Calculated properties

* monoclinic Ni₃Cd₂Sn₂ (C2/m, no. 12): PBE average volume per atom 18.2 Å³/atom
* FeNiB (Amm2), Cu substituting for Ni (site 2 of 3), 1 in 8: r2SCAN (remark: doubtful: it includes the strain energy of another functional's geometry) substitution energy E_sub 0.79 eV
* orthorhombic ordered InP₀.₅As₀.₅ (100) (Pmn2₁, no. 31), 4.3 Å thick layer: WC ionization energy 5.27 eV
* hexagonal ReB₂ (P6₃/mmc, no. 194), neutral H interstitial, 24-atom simulation cell: LDA density of states within about 0.4 eV of the Fermi energy 0.191 states/eV per atom
* dhcp Al (0001), 4.6 Å thick layer: r2SCAN mean nearest-neighbour distance 2.822 angstrom, film thickness measured between the outermost atomic centers 2.378 angstrom, closest atom–atom distance 2.822 angstrom
* CuSnO2 (P4mm), sheet, 4 layers: rev-vdW-DF2 (remark: doubtful) density of states within about 0.2 eV of the Fermi energy 0.322 states/eV per atom
* tetragonal YSc₄N₅ (I4/m, no. 87): MACE-MPA-0 (machine-learned potential) Voigt–Reuss–Hill shear modulus 147.1 GPa, VRH Young's modulus 345.7 GPa, C11 365.9 GPa, C12 79.14 GPa, C13 88.34 GPa, C33 352.9 GPa
* trigonal Si₆SnGe₅ (P31m, no. 157): GFN1-xTB (tight binding) Voigt–Reuss–Hill shear modulus 36.60 GPa, VRH Young's modulus 94.75 GPa, maximum phonon frequency at Γ (simulation cell) 354.8 1/cm, formation energy referenced to the P63mc phases of SiSn and SiGe -72.42 meV/atom, ν_VRH 0.294, Vickers hardness (empirical model) 5.527 GPa
* Sc3Al2N5 (R-3m), Sn substituting for Al, 1 in 8: PBEsol a-axis length 3.075 angstrom, unit-cell edge length c 37.46 angstrom, average of the 6 shortest interatomic distances from the doping site 2.172 angstrom, atomic volume change ΔΩ/Ω_0 1.795 %
* vacancy-ordered double perovskite Rb₂SnBr₆: PBE mean high-frequency relative permittivity 3.268, isotropically averaged refractive index n(λ → ∞) 1.808, optical anisotropy Δn (n_e − n_o) 0.000
* HfSiO4 (Cmmm): PBEsol (remark: doubtful: it includes the strain energy of another functional's geometry) formation energy from the elements -3.06 eV/atom; vs lab value: HfSiO4 (I41/amd): formation enthalpy = -2050 kJ/mol (powder, 298 K, drop solution calorimetry)
* trigonal MgZn₄CdO₆ (P3m1, no. 156): AM05 (remark: doubtful: it includes the strain energy of another functional's geometry) formation energy referenced to the P3m1 phases of MgZn₅O₆ and MgCd₅O₆ 22.75 meV/atom
* cubic SrCaOsH₆ (110) (F4̄3m, no. 216), 10.4 Å thick layer: r2SCAN film thickness measured between the outermost atomic centers 10.06 angstrom, closest atom–atom distance 1.717 angstrom
* Al2NP (P3m1), (11-20) surface, 7.0 Å film: HSE06 calculated bandgap energy 2.39 eV
* trigonal AuScSSe (P3m1, no. 156), nanosheet, number of layers: 1: vdW-DF-cx (remark: doubtful) E_vac − E_CBM 4.56 eV
* orthorhombic Zn₃CdS₃Se (Amm2, no. 38): r2SCANh calculated bandgap energy 2.13 eV
* trigonal H₂P₂ZrO₆ (P3̄m1, no. 164), nanosheet, number of layers: 1: HSE06@PBE calculated bandgap energy 6.42 eV
* triclinic In₂Ga₂GeO₈ (P1, no. 1): PBEsol a-axis length 3.141 angstrom, unit-cell parameter b 6.548 angstrom, unit-cell edge length c 8.122 angstrom
* Ti2HfCN2 (Imm2): BLYP density of states within about 0.2 eV of the Fermi energy 0.367 states/eV per atom
* trigonal YIn₂Ga₃N₆ (P31m, no. 157): r2SCAN (remark: doubtful: it includes the strain energy of another functional's geometry) formation energy referenced to the P3m1 phases of InGaN₂ and YGaN₂ -4.341 meV/atom
* orthorhombic YScInN₃ (010) (Imm2, no. 44), 9.4 Å thick layer: LDA calculated E_g^dir 1.320 eV
* TiTaRuCo (P4mm): LDA (remark: doubtful: it includes the strain energy of another functional's geometry) formation energy from the elements -0.39 eV/atom
* orthorhombic TiGeSi (100) (Fdd2, no. 43), 3.7 Å thick layer: PET-OMAD-S (machine-learned potential) γ_surf 1.84 J m⁻²
* pyrite-type CdS2 (Pa-3), (001) surface, 6.3 Å film: HSE06@PBE E_vac − E_CBM 3.48 eV